## InAu3Mg4 [R-3m], (10-10) face, film thickness 6.8 Å
hybrid DFT (HSE06) results
remark: doubtful: the cells may differ in a second way, such as a distortion that only some of them made, so their differences needn't come from the stated change
work function: 3.9 eV

## Ru2YbSi2, (100)-oriented film, thickness ≈ 8 Å, Fe substituted for the outermost Ru
hybrid DFT (HSE06) results
work function: 3.8 eV

## Al3ZnCa3Ge2 [P-62m], (10-10) face, film thickness 18.1 Å
hybrid DFT (HSE06) results
work function: 2.9 eV

## RuNbZrC [P-6m2], (11-20) face, film thickness 7.8 Å
r²SCAN+SOC results
work function: 3.5 eV

## SnSr2Sb2 [Cmc21]
DFT-PBEsol results
remark: doubtful: the gap is so narrow that the bands may be crossed or inverted
calculated bandgap: 0.0 eV

## tristrontium dibismuthide [P-3m1], Sn(Bi), 1 of 12 replaced
DFT (r2SCAN) results
lattice constant a: 5.663 Å
length of lattice vector c: 7.332 Å
⟨dNN⟩ (dopant site, 8-fold coordination): 3.519 Å
relative change in volume per atom: -0.428 %

## ZnRhHf2 [P4/mmm], (110) face, film thickness 4.6 Å
PBEsol+DMFT results
largest screened d-shell local moment in the paramagnetic phase: 0.038 μB
maximum instantaneous local moment of a d shell: 1.234 μB
quasi-particle mass in units of the bare band mass: 1.014

## ordered Hf0.5Zr0.5Pd2In [P-6m2]
PET-MAD-S 1.6 (machine-learned potential) results
elastic stiffness constant C44: 29.97 GPa
VRH Poisson's ratio: 0.355
polycrystalline longitudinal elastic wave velocity vl: 4.338 km s⁻¹
S-wave velocity of the polycrystalline material: 2.058 km s⁻¹
Debye characteristic temperature from elastic data: 261.5 K

## double perovskite PtNiLa2O6, v(La)^{0}, 40-atom cell, μi = μi(pure element)
hybrid DFT (HSE06) results
remark: doubtful: it includes the strain energy of another functional's geometry
formation energy E_f: 13.2 eV

## NiLa2O4 [Cmce], Ba(La), doped with 25% barium
PBE0 results
calculated widest DOS gap near the Fermi level EF: 1.995 eV
calculated E_gap (HOMO-LUMO): 1.995 eV
total spin magnetic moment of the cell: 3 μB
maximum spin magnetic moment on a single atom: 1.631 μB
measured: undoped NiLa2O4 (Cmce): optical gap 4.0 eV (for charge-transfer excitations, at an unstated temperature)

## CoNiSi4 [Pmmn], (100) surface, 3.8 Å film
DFT (r2SCAN) results
nearest-neighbor distance averaged over all atoms: 2.277 Å
slab thickness between the outermost nuclei: 2.070 Å
smallest interatomic separation: 2.267 Å

## Mo4W2Ta [I4mm], (110) face, film thickness 8.9 Å
DFT (r2SCAN) results
remark: doubtful
D(E) averaged from about 0.2 eV below to about 0.2 eV above EF: 0.745 states/eV per atom

## PdCu2Al [F-43m]
DFT (LDA) results
D(E) averaged from about 0.2 eV below to about 0.2 eV above EF: 0.322 states/eV per atom
average band velocity magnitude at EF: 10.55 10⁵ m/s

## Bi2OS2 [P4/nmm], P substituting for S (1-fold site), 25% P
rVV10 results
lattice constant a: 3.988 Å
length of lattice vector c: 14.55 Å
avg. dopant–NN distance: 2.644 Å
relative change in volume per atom: 1.695 %

## ordered Hf0.5Zr0.5N [P-6m2], v(N)^{0}, calculated in a cell of 48 atoms
DFT (r2SCAN) results
D(E) averaged from about 0.4 eV below to about 0.4 eV above EF: 0.272 states/eV per atom

## CoMgO3 [R-3], (0001) face, film thickness 9.0 Å
r²SCAN+rVV10 results
work function: 7.3 eV

## V2PtTe6, 2D form
TM results
D(E) averaged from about 0.4 eV below to about 0.4 eV above EF: 0.507 states/eV per atom
spin polarisation of the electronic states near the Fermi level: 40.16 %
maximum spin magnetic moment on a single atom: 1.426 μB

## Na2Li2SrP2 [R-3m], (11-20) surface, 11.1 Å film
HSE12s results
ionization potential: 3.8 eV

## ordered Mg0.75Hg0.25Se [P-43m]
hybrid DFT (HSE06) results
polycrystalline longitudinal elastic wave velocity vl: 3.995 km s⁻¹
S-wave velocity of the polycrystalline material: 1.939 km s⁻¹
Debye characteristic temperature from elastic data: 216.2 K

## CuPd6Pt [Fm-3m], v(Cu)^{0}, calculated in a cell of 32 atoms
v2-sregTM results
D(E) averaged from about 0.4 eV below to about 0.4 eV above EF: 1.370 states/eV per atom

## Zn2Fe [Cmcm], (001) face, film thickness 4.2 Å
DFT-PBEsol results
calculated bandgap: 0.0 eV

## ordered Rb0.5K2.5As [P3m1], (11-20) face, film thickness 8.7 Å
HSEsol results
ionization potential: 2.3 eV

## Nb5As4 [I4/m], W(Nb) (12-fold site), 1 of 15 replaced
DFT-PBEsol results
energy of substitution: 0.5 eV

## M'-lutetium tantalate [P2/c], Hf(Lu), 1 of 4 replaced
DFT (r2SCAN) results
total spin magnetic moment of the cell: 1 μB

## ZrCu2S3, I(S) (next to 2 Cu and 2 Zr) in a sheet, 1 of 18 replaced
DFT (r2SCAN) results
calculated widest DOS gap near the Fermi level EF: 0.696 eV
calculated E_gap (HOMO-LUMO): 0.000 eV

## In3Zn2La2 [P21/m], Al(Zn), 1 of 8 replaced
DFT-PBEsol results
D(E) averaged from about 0.4 eV below to about 0.4 eV above EF: 0.470 states/eV per atom

## AgPdSrAs2 [P4/nmm], (100) face, film thickness 4.4 Å
vdW-DF results
work function: 3.7 eV

## InSbSe2 [R-3m], (11-20) face, film thickness 14.6 Å
DFT-PBEsol results
work function: 4.2 eV

## GaCd2AgO4 [I-42m], (100) face, film thickness 12.8 Å
MS-B86bl results
ionization potential: 6.4 eV

## Ti2ZnN [P63/mmc], Mo substituting for Ti, 1 in 16
hybrid DFT (HSE06) results
energy of substitution: 1.9 eV

## anti-CdI2-type dititanium oxide [P-3m1], B(O), 1 of 9 replaced
MACE-MPA-0 (machine-learned potential) results
energy of substitution: 4.5 eV

## VCuK2S4 [Fddd], (100) face, film thickness 5.3 Å
hybrid DFT (HSE06) results
remark: doubtful: it includes the strain energy of another functional's geometry
surface formation energy: 0.7 J m⁻²